DFT results

Task: estimate the SevenNet-0 (machine-learned potential) result for Ni5Ga3 [Cmmm].
Answer: atomic volume 11.9 A^3/atom
Experiment gives Ni5Ga3 (Cmmm) a volume of 11.92 Å³/atom (diffraction).

Task: estimate the r2SCAN+rVV10 result for N-Nb₂O₅ [C2/m] (-1.2% biaxial strain in the (001) plane).
Answer: atomic volume 13.8 A^3/atom
When unstrained Nb2O5 (C2/c) is measured, the volume is 11.91 Å³/atom (diffraction).

Task: estimate the DFT-HSE06 result for tetragonal Al₄Ni₅W [P4/mmm] (-3% biaxial strain in the (001) plane).
Answer: atomic volume 11.8 A^3/atom

Q: What does SCAN give for tetragonal PTa [I4₁md] (-1.5% biaxial strain in the (100) plane)?
A: The atomic volume is 15.2 A^3/atom.

Q: What does GFN1-xTB (tight binding) give for orthorhombic S₃Zr [Cmcm] (at 1.5 GPa) (remark: doubtful: it relaxed to a cell whose proportions differ from the given one's by over 8%)?
A: The atomic volume is 18.6 A^3/atom.

Task: estimate the OFR2 result for tetragonal Au₃Mg [I4/mmm] (-1% uniaxial strain along [001]).
Answer: atomic volume 16.9 A^3/atom
When unstrained Au3Mg (Cmcm) is measured, the volume is 16.92 Å³/atom (diffraction).

Q: What does DFT-PBEsol give for hexagonal Ga₄ScZr [P6/mmm]?
A: The atomic volume is 17.0 A^3/atom.

Q: What does DFT-r2SCAN give for tetragonal AlRh₂Ta [P4/mmm] (-3% uniaxial strain along [110])?
A: The atomic volume is 14.3 A^3/atom.

Q: What does DFT-r2SCAN give for TiV4Mo [F-43m]?
A: The atomic volume is 14.3 A^3/atom.

Q: What does MACE-MPA-0 (machine-learned potential) give for cubic Cr₃Si [Pm3̄n] (+3% biaxial strain in the (001) plane)?
A: The atomic volume is 11.9 A^3/atom.
When unstrained Cr3Si (Pm-3n) is measured, the volume is 11.81 Å³/atom (diffraction).

Task: estimate the DFT-r2SCAN result for tetragonal Al₂CoIr₂Ti₂V [P4̄m2] (P-4m2 order with 100% unlike pairs).
Answer: atomic volume 14.0 A^3/atom

Q: What does rev-vdW-DF2 give for trigonal CrSe₂Te₄W₂ [P3m1] (spins alternating (10-10) planes)?
A: The atomic volume is 23.2 A^3/atom.

Task: estimate the SG4 result for monoclinic SSeTe₂Zn₄ [Cm].
Answer: atomic volume 24.2 A^3/atom

Task: estimate the DFT-PBEsol result for orthorhombic SnTi₂W [Cmcm].
Answer: atomic volume 16.7 A^3/atom

Task: estimate the PBEsol+D3 result for rhombohedral AsHSr [R3m] (-0.75% biaxial strain in the (0001) plane).
Answer: atomic volume 20.7 A^3/atom

Q: What does DFT-PBEsol give for triclinic BiPS₄Te₂ [P1]?
A: The atomic volume is 27.3 A^3/atom.

Task: estimate the PET-OMat-S (machine-learned potential) result for rhombohedral Ni₂Se₃ [R3̄].
Answer: atomic volume 17.4 A^3/atom

Q: What does DFT-PBEsol give for B2 MnPd [Pm3̄m] (-2.4% biaxial strain in the (001) plane) (remark: not the ground state)?
A: The atomic volume is 14.5 A^3/atom.
Experiment gives unstrained MnPd (Pm-3m) a volume of 15.63 Å³/atom (diffraction).

Q: What does DFT-r2SCAN give for orthorhombic F₂Mg₃Sn [Cmcm] (at 1 GPa)?
A: The atomic volume is 16.4 A^3/atom.

Q: What does DFT-HSE06 give for orthorhombic MgS₄Zn₃ [Cmmm]?
A: The atomic volume is 16.6 A^3/atom.

Q: What does PET-OMAD-S (machine-learned potential) give for In3GaTe3Se [Cm] (+1.5% uniaxial strain along [010])?
A: The atomic volume is 26.9 A^3/atom.

Task: estimate the DFT-r2SCAN result for tetragonal Ga₂Mg [I4/mmm].
Answer: atomic volume 18.3 A^3/atom
Measurements on Ga2Mg (P63/mmc) find a volume of 19.01 Å³/atom (diffraction).

Task: estimate the DFT-PBEsol result for hexagonal AlCoMg₃PtY₃ [P6̄].
Answer: atomic volume 21.1 A^3/atom

Q: What does PET-MAD-S 1.6 (machine-learned potential) give for alpha-NbPd₃ (-1.2% biaxial strain in the (001) plane)?
A: The atomic volume is 15.1 A^3/atom.
Experimentally, unstrained NbPd3 (I4/mmm) has a volume of 14.90 Å³/atom (diffraction).